DFT results

BaMnO3 (P63mc) was studied in DFT-PBE, where its calculated direct band gap equals 2.07 eV.
Within optB88-vdW, orthorhombic KGaSnSe4 (I222) is found to have an E_form of -0.70 eV atom⁻¹.
tetragonal LaCuOTe (P4/nmm) was studied in r2SCAN, corrected for spin-orbit coupling, where its E_form equals -2.08 eV atom⁻¹.
Within DFT-PBE, kotoite-type Ni3(BO3)2 is found to have a Ni spin magnetic moment m_s of 1.55 μ_B.
tetragonal La2O2Te (I4/mmm) (on the r2SCAN structure) was studied in r2SCAN0, where its calculated direct band gap equals 4.01 eV.
When LuCo3 (R-3m) is measured, a = 4.955, c = 24.101 Å (PuNi3 type, X-ray diffraction). Within BLYP, LuCo3 (R-3m) is found to have an a of 4.991 Å and a lattice parameter c of 24.406 Å.
hexagonal Cs2W3O9(TeO3) (P6_3) was studied in AM05, Reuss's bound, as under hydrostatic pressure, where its compression modulus equals 35 GPa.
Within MS2, monoclinic CeMoO4Cl (Pc) is found to have a Ce spin magnetic moment m_s of 0.93 μ_B and a Mo spin magnetic moment m_s of 0.01 μ_B.
As measured, PbWO4 (I41/a) has a = 5.44, c = 12.01 Å (tetragonal). scheelite-type PbWO4 (I41/a) was studied in DFT-PBE, where its a equals 5.541 Å and its lattice parameter c equals 12.270 Å.
When Pd2Ga (Pnma) is measured, the formation enthalpy is -193.2 kJ/mol, or -0.6675 eV/atom (powder, direct synthesis calorimetry). orthorhombic Pd2Ga (Pnma) was studied in PET-OMATPES (a learned potential that was trained on r2SCAN), at its own relaxed structure and not DFT's, where its E_form equals -0.66 eV atom⁻¹.
Experimentally, BaGd2CuO5 (Pnma) has a = 12.321, b = 5.724, c = 7.226 Å (diffraction, on the paper's own axes). Within B3LYP, Gd-211 (BaGd2CuO5) is found to have an a of 12.402 Å, a b lattice parameter of 5.772 Å and a lattice parameter c of 7.377 Å.
Measurements on NaNbO3 (Pbcm) find a = 3.915 Å (perovskite, on the paper's own axes). Within r2SCAN+D4, P-phase NaNbO3 (Pbcm) is found to have an a of 5.488 Å, a b lattice parameter of 5.566 Å and a lattice parameter c of 15.422 Å.
In experiments on ZnFe2O4 (Fd-3m), the ordered moment is 4 μB (for Fe, 4.2 K). spinel ZnFe2O4 (Fd-3m) was studied in BEEF-vdW, where its Fe spin magnetic moment m_s equals 3.73 μ_B and its O spin magnetic moment m_s equals 0.09 μ_B.
As measured, YGa (Cmcm) has a volume of 23.79 Å³/atom (diffraction). Within vdW-DF-cx, orthorhombic YGa (Cmcm) is found to have a volume of 23.3 Å^3/atom.
As measured, I (Cmce) has a band gap of 1.25 eV (bulk crystalline iodine). orthorhombic I (on the r2SCAN+rVV10 structure) was studied in G₀W₀@PBE, where its calculated direct band gap equals 2.01 eV.
Ag2MoO4 (Fd-3m) was studied in DFT (LDA), where its highest vibrational frequency at Γ including longitudinal-transverse optical splitting equals 846 cm-1.
orthorhombic Cd4P2I3 (Pbca) was studied in HSEsol, where its calculated electronic band gap equals 2.37 eV.
Within HSEsol, pyrite-type OsTe2 is found to have an E_form of -0.29 eV atom⁻¹.
Experimentally, SrBi2O6 (P-31m) has an optical gap of 2.0 eV (diffuse reflectance). trigonal SrBi2O6 (P-31m) (on the r2SCAN structure) was studied in G₀W₀@r2SCAN, where its calculated electronic band gap equals 3.10 eV.
Measurements on CdTe (F-43m) find a band gap of 1.5 eV (zinc blende). zinc blende CdTe was studied in BLYP, where its calculated electronic band gap equals 0.28 eV.
Within vdW-DF-cx, rhombohedral B6O (R-3m) is found to have a C33 of 455 GPa, a C44 of 173 GPa and a C66 of 225 GPa.
hausmannite (Mn3O4) was studied in AM05, where its modulus of elasticity in shear (isotropic) equals 41.7 GPa, its isotropic Young's modulus equals 113 GPa, its polycrystalline Poisson's ratio ν equals 0.350, its C11 equals 238 GPa, its C12 equals 95.4 GPa and its C13 equals 92.6 GPa.
Within RPBE, orthorhombic BiMg2VO6 (Pnma) is found to have a static dielectric constant κ of 12.5.
When Sr2SnSe5 (P21212) is measured, a = 12.057, b = 16.583, c = 8.639 Å (293 K, diffraction, on the paper's own axes). Sr2SnSe5 (P21212) was studied in vdW-DF3-opt2, where its a equals 12.121 Å, its b lattice parameter equals 16.486 Å and its lattice parameter c equals 8.564 Å.
Within optB86b-vdW, monoclinic KEuGeS4 (P2_1) is found to have a magnetization M of 0.87 μB per atom.
Experimentally, TaCo2 (Fd-3m) has a volume of 12.59 Å³/atom (diffraction). cubic Laves phase TaCo2 was studied in B3LYP, where its volume equals 13.9 Å^3/atom.
orthorhombic CsPbBr3 was studied in B3LYP, where its calculated electronic band gap equals 3.30 eV.
Experimentally, KI (Fm-3m) has an electronic permittivity of 2.69 (NaCl structure, square of refractive index). Within DFT (r2SCAN), KI (Fm-3m) (on the r2SCAN+D4 structure) is found to have an electronic part of the relative permittivity (ε_el) of 2.75.
As measured, Cs3Sb2Br9 (P-3m1) has a band gap of 2.36 eV (trigonal). Within MS2, trigonal Cs3Sb2Br9 (P-3m1) is found to have a calculated direct band gap of 2.07 eV.
monoclinic Ba2CuTeO6 (C2/m) was studied in PBE0, where its Cu spin magnetic moment m_s equals 0.74 μ_B.
Within r2SCAN+D4, B2 LuPd is found to have an E_form of -0.93 eV atom⁻¹.
Experimentally, BaMoO4 (I41/a) has a bulk modulus of 56 GPa (scheelite, high-pressure synchrotron powder X-ray diffraction). Within DFT (r2SCAN), scheelite-type BaMoO4 (I4_1/a) is found to have a compression modulus of 63 GPa.